{"formula": "AuAlSb4O12", "sg": "P2/m", "xc": "SevenNet-l3i5 (machine-learned potential)", "shear modulus (Hill average) [GPa]": 31.59, "Young's modulus (Hill average) [GPa]": 87.77}
{"formula": "W3Ag", "sg": "P2/m", "xc": "EAM (force field)", "shear modulus (Hill average) [GPa]": 108.2, "Young's modulus (Hill average) [GPa]": 283.4, "Poisson's ratio (Hill average)": 0.310, "longitudinal speed of sound in a polycrystal [km/s]": 4.899, "transverse speed of sound in a polycrystal [km/s]": 2.571, "elastic Debye temperature [K]": 334.7}
{"formula": "MnFeAl2", "sg": "P4/mmm", "xc": "PET-OMat-S (machine-learned potential)", "shear modulus (Hill average) [GPa]": 44.20, "Young's modulus (Hill average) [GPa]": 120.1, "elastic constant C11 [GPa]": 279.6, "elastic constant C12 [GPa]": 58.71, "elastic constant C13 [GPa]": 139.8, "elastic constant C33 [GPa]": 132.7}
{"formula": "MgZn2S3", "sg": "P3m1", "xc": "PBE", "shear modulus (Hill average) [GPa]": 26.93, "Young's modulus (Hill average) [GPa]": 70.82, "elastic constant C11 [GPa]": 107.6, "elastic constant C12 [GPa]": 44.70, "elastic constant C13 [GPa]": 37.74}
{"formula": "InAlPAs", "sg": "P3m1", "xc": "PBE+D3", "shear modulus (Hill average) [GPa]": 33.54, "Young's modulus (Hill average) [GPa]": 85.88, "elastic constant C11 [GPa]": 111.7, "elastic constant C12 [GPa]": 44.62, "elastic constant C13 [GPa]": 33.63}
{"formula": "InB3N4", "sg": "P-43m", "xc": "GFN1-xTB (tight binding)", "shear modulus (Hill average) [GPa]": 123.6, "Young's modulus (Hill average) [GPa]": 318.2, "elastic constant C11 [GPa]": 382.3, "elastic constant C12 [GPa]": 182.7, "elastic constant C44 [GPa]": 142.6}
{"formula": "BaSrF4", "sg": "P4/mmm", "xc": "PET-MAD-S 1.6 (machine-learned potential)", "shear modulus (Hill average) [GPa]": 32.23, "Young's modulus (Hill average) [GPa]": 83.10, "elastic constant C11 [GPa]": 106.3, "elastic constant C12 [GPa]": 42.07, "elastic constant C13 [GPa]": 45.28, "elastic constant C33 [GPa]": 114.1}
{"formula": "bismuth oxytelluride", "sg": "I4/mmm", "case": "on the lattice of Bi2O2Se", "xc": "PBE+D3(BJ)", "shear modulus (Hill average) [GPa]": 52.61, "Young's modulus (Hill average) [GPa]": 136.4, "elastic constant C11 [GPa]": 182.3, "elastic constant C12 [GPa]": 111.1, "elastic constant C13 [GPa]": 76.25, "elastic constant C33 [GPa]": 138.7}
{"formula": "PbNbAsO6", "sg": "P312", "xc": "MACE-MPA-0 (machine-learned potential)", "shear modulus (Hill average) [GPa]": 38.33, "Young's modulus (Hill average) [GPa]": 101.2, "elastic constant C11 [GPa]": 200.2, "elastic constant C12 [GPa]": 105.1, "elastic constant C13 [GPa]": 48.01, "elastic constant C33 [GPa]": 109.1}
{"formula": "Co3Cu", "sg": "P-3m1", "xc": "PET-OMat-S (machine-learned potential)", "shear modulus (Hill average) [GPa]": 76.95, "Young's modulus (Hill average) [GPa]": 199.7, "elastic constant C11 [GPa]": 283.9, "elastic constant C12 [GPa]": 126.1, "elastic constant C13 [GPa]": 87.38, "elastic constant C33 [GPa]": 310.2}
{"formula": "SrCuSb", "sg": "F-43m", "measured": "SrCuSb (P63/mmc): shear modulus = 35 GPa (polycrystal, 99% dense, 295 K, sing-around ultrasonics), Young's modulus = 85 GPa (polycrystal, 99% dense, 295 K, sing-around ultrasonics)", "xc": "PET-OMat-S (machine-learned potential)", "shear modulus (Hill average) [GPa]": 10.13, "Young's modulus (Hill average) [GPa]": 28.31, "elastic constant C11 [GPa]": 96.07, "elastic constant C12 [GPa]": 20.62, "elastic constant C44 [GPa]": 2.35, "Poisson's ratio (Hill average)": 0.397}
{"formula": "HfZrGe2O8", "sg": "I-4m2", "xc": "SevenNet-l3i5 (machine-learned potential)", "shear modulus (Hill average) [GPa]": 83.45, "Young's modulus (Hill average) [GPa]": 219.3, "elastic constant C11 [GPa]": 344.6, "elastic constant C12 [GPa]": 74.64, "elastic constant C13 [GPa]": 134.5, "elastic constant C33 [GPa]": 421.2}
{"formula": "B2NP", "sg": "P-6m2", "xc": "MACE-MPA-0+D3(BJ) (machine-learned potential)", "shear modulus (Hill average) [GPa]": 50.80, "Young's modulus (Hill average) [GPa]": 133.7, "elastic constant C11 [GPa]": 495.4, "elastic constant C12 [GPa]": 309.0, "elastic constant C13 [GPa]": -33.28, "elastic constant C33 [GPa]": 97.07}
{"formula": "Pt2PdNiGe4", "sg": "Pm", "xc": "PET-OMat-S (machine-learned potential)", "shear modulus (Hill average) [GPa]": 46.94, "Young's modulus (Hill average) [GPa]": 125.8}
{"formula": "SnAl2HfO6", "sg": "P4/mmm", "xc": "r2SCAN+rVV10", "shear modulus (Hill average) [GPa]": 135.0, "Young's modulus (Hill average) [GPa]": 336.0, "elastic constant C11 [GPa]": 383.5, "elastic constant C12 [GPa]": 160.7, "elastic constant C13 [GPa]": 130.6}
{"formula": "LiLa2ZnGa2", "sg": "P-6m2", "xc": "MACE-MPA-0 (machine-learned potential)", "remark": "doubtful: it relaxed to a cell whose proportions differ from the given one's by over 8%", "shear modulus (Hill average) [GPa]": 27.70, "Young's modulus (Hill average) [GPa]": 68.79, "elastic constant C11 [GPa]": 103.0, "elastic constant C12 [GPa]": 30.86, "elastic constant C13 [GPa]": 28.94, "elastic constant C33 [GPa]": 46.50}
{"formula": "zinc telluride", "sg": "P6_422", "measured": "ZnTe (F-43m): shear modulus = 23.5 GPa, Young's modulus = 61.1 GPa, Poisson's ratio = 0.3, longitudinal speed of sound = 3.8 km/s (298 K), Debye temperature = 230 K (calorimetric, low-temperature heat capacity)", "xc": "PET-MAD-S 1.6 (machine-learned potential)", "shear modulus (Hill average) [GPa]": 30.53, "Young's modulus (Hill average) [GPa]": 76.97, "Poisson's ratio (Hill average)": 0.261, "longitudinal speed of sound in a polycrystal [km/s]": 3.909, "transverse speed of sound in a polycrystal [km/s]": 2.224, "elastic Debye temperature [K]": 248.6}
{"formula": "NbMo", "sg": "Pm-3m", "xc": "PET-OMat-S (machine-learned potential)", "shear modulus (Hill average) [GPa]": 56.25, "Young's modulus (Hill average) [GPa]": 155.0, "elastic constant C11 [GPa]": 335.4, "elastic constant C12 [GPa]": 149.0, "elastic constant C44 [GPa]": 39.62, "Poisson's ratio (Hill average)": 0.378}
{"formula": "Na2GaAlO4", "sg": "C2/m", "xc": "SevenNet-l3i5 (machine-learned potential)", "shear modulus (Hill average) [GPa]": 76.94, "Young's modulus (Hill average) [GPa]": 192.7, "Poisson's ratio (Hill average)": 0.253, "longitudinal speed of sound in a polycrystal [km/s]": 7.444, "transverse speed of sound in a polycrystal [km/s]": 4.283, "elastic Debye temperature [K]": 652.4}
{"formula": "Ga2Al3As4P", "sg": "R3m", "xc": "SevenNet-0 (machine-learned potential)", "shear modulus (Hill average) [GPa]": 32.26, "Young's modulus (Hill average) [GPa]": 83.47, "elastic constant C11 [GPa]": 115.8, "elastic constant C12 [GPa]": 47.03, "elastic constant C13 [GPa]": 40.72, "elastic constant C33 [GPa]": 118.8}
{"formula": "potassium trifluoromagnesate", "sg": "Pm-3m", "case": "on the lattice of KMnF3", "measured": "unstrained KMgF3 (perovskite, Pm-3m): shear modulus = 48.86 GPa (single crystal, 298 K, Hill average of single-crystal constants, ultrasonic pulse), Poisson's ratio = 0.233 (single crystal, 293 K, Hill average of single-crystal constants, ultrasonic pulse)", "xc": "SevenNet-0 (machine-learned potential)", "shear modulus (Hill average) [GPa]": 27.02, "Young's modulus (Hill average) [GPa]": 64.12, "elastic constant C11 [GPa]": 60.66, "elastic constant C12 [GPa]": 20.78, "elastic constant C44 [GPa]": 33.12, "Poisson's ratio (Hill average)": 0.186}
{"formula": "Nb3VC2", "sg": "P3m1", "xc": "MACE-MPA-0 (machine-learned potential)", "remark": "doubtful: the cell is unstable against strain in DFT", "shear modulus (Hill average) [GPa]": 87.03, "Young's modulus (Hill average) [GPa]": 232.9, "elastic constant C11 [GPa]": 405.2, "elastic constant C12 [GPa]": 166.6, "elastic constant C13 [GPa]": 151.4, "elastic constant C33 [GPa]": 409.5}
{"formula": "ZrTiCo2Bi2", "sg": "P-4m2", "xc": "PET-OMat-S+D3(BJ) (machine-learned potential)", "shear modulus (Hill average) [GPa]": 68.39, "Young's modulus (Hill average) [GPa]": 174.9, "elastic constant C11 [GPa]": 222.9, "elastic constant C12 [GPa]": 105.7, "elastic constant C13 [GPa]": 67.13, "elastic constant C33 [GPa]": 261.7}
{"formula": "MgCd2ZnO4", "sg": "Pm", "xc": "MACE-MPA-0 (machine-learned potential)", "shear modulus (Hill average) [GPa]": 27.88, "Young's modulus (Hill average) [GPa]": 76.69, "Poisson's ratio (Hill average)": 0.375, "longitudinal speed of sound in a polycrystal [km/s]": 5.075, "transverse speed of sound in a polycrystal [km/s]": 2.267, "elastic Debye temperature [K]": 312.4}